Crystal; Space group; Case; Functional; Remark; Result; measured
GaLiNa2F6; Fm-3m; -; DFT (r2SCAN); -; "ρ_calc 3.510 g/cm³; avg. NN distance r_NN 2.049 Å; a-axis length 7.650 Å; Na-site bond length averaged over the 12 nearest neighbours 2.705 Å"; -
rutile SnO2; -; -0.75% biaxial strain in the (100) plane; WC; -; V/N 12.1 A^3/atom; unstrained SnO2 (P42/mnm): volume = 11.91 Å³/atom (diffraction)
Nb2GeC MAX phase; -; -; DFT (r2SCAN); without LO-TO splitting; ω_max(Γ) 601 1/cm; -
RhBaCl6; R-3m; -; PBEsol+DMFT; -; "largest persistent d-electron local moment in the paramagnet 0.559 μB; max. d-shell μ_inst 1.371 μB; mass enhancement m*/m 1.657"; -
Ga3HfCo4; Im-3m; -; HSE12; doubtful; V/N 14.3 A^3/atom; -
SnAg2Ba; R-3m; -; hybrid DFT (HSE06); without LO-TO splitting; ω_max(Γ) 140 1/cm; -
Co2B; I4/mcm; +1.6% biaxial strain in the (001) plane, other dimensions held; DFT-PBEsol; -; "average DOS within approximately ±0.2 eV of the Fermi level 1.133 states/eV per atom; DOS spin polarization near E_F -52.07 %; largest single-site spin moment (m_max) 1.022 μB; total energy per atom referenced to zero strain 9.256 meV atom⁻¹; average in-plane stress (tensile positive) 10.27 GPa"; unstrained Co2B (tetragonal CuAl2-type, I4/mcm): ordered moment = 0.8 μB (for Co)
La2Co2NiPtAs4; C222; -; PBEsol+SOC; -; net magnetic moment μ 0.21 μB/atom; -